Computed values

Within r2SCAN, SrAg5Ge2 in Immm, orthorhombic is found to have a volume of 20.6 Å³/atom.
TaNb5 in Cmmm was studied in r2SCAN, where its volume equals 18.0 Å³/atom.
Na4Pb in I4/m, tetragonal was studied in r2SCAN, where its volume equals 29.8 Å³/atom.
Within r2SCAN, Li3Er2YSe6 in C2/m, monoclinic is found to have a volume of 22.8 Å³/atom.
ZrCuSn in P6_3mc, hexagonal was studied in r2SCAN, where its volume equals 18.8 Å³/atom.
Pt2PdIn in P4/mmm, tetragonal was studied in r2SCAN, where its volume equals 16.1 Å³/atom.
Within r2SCAN, Pt3Zn in I4/mmm, tetragonal is found to have a volume of 14.8 Å³/atom. When Pt3Zn (Pm-3m) is measured, the volume is 14.75 Å³/atom (diffraction).
Within r2SCAN, Rb2AgGaF6 in Fm-3m, cubic is found to have a volume of 15.9 Å³/atom.
Within r2SCAN, La3Ge2S8Cl in C2/c is found to have a volume of 24.8 Å³/atom.
Within r²SCAN+U, quadruple perovskite EuCu3Mn4O12 is found to have a volume of 9.6 Å³/atom.
Within r²SCAN+rVV10, C12H8Br2N4Ni in P-1, triclinic is found to have a volume of 12.1 Å³/atom.
Sc5TiNi6 in Immm, orthorhombic was studied in r2SCAN, where its volume equals 15.2 Å³/atom.
Zn2In2F7 in C2/m, monoclinic was studied in r2SCAN, where its volume equals 13.4 Å³/atom.
Within r2SCAN, Li3Er2BiS6 in C2/m, monoclinic is found to have a volume of 20.5 Å³/atom.
Within r2SCAN, YCo3Al2 in P6/mmm is found to have a volume of 14.9 Å³/atom.
CaCeFeN3 in P2_1/m, monoclinic was studied in r2SCAN, where its volume equals 15.5 Å³/atom.
Hf3VC2As2 in P3m1, trigonal was studied in r2SCAN, where its volume equals 14.9 Å³/atom.
ordered Sr0.5Ca1.5Zn in P4mm, tetragonal was studied in r2SCAN, where its volume equals 31.9 Å³/atom.
Within r2SCAN, Ba2Pd8As in Amm2 is found to have a volume of 19.9 Å³/atom.
Within r2SCAN, Sc5Mo in Cm, monoclinic is found to have a volume of 22.9 Å³/atom.
Sr2RhIrN2 in Pmmm was studied in r2SCAN, where its volume equals 18.5 Å³/atom.
Within r2SCAN, Fe3NiPt4 in Pmma is found to have a volume of 13.7 Å³/atom.
AgMgUS4 in Imma, orthorhombic was studied in r2SCAN, where its volume equals 22.9 Å³/atom.
Within r²SCAN+rVV10, InSe in I4/mcm is found to have a volume of 27.3 Å³/atom.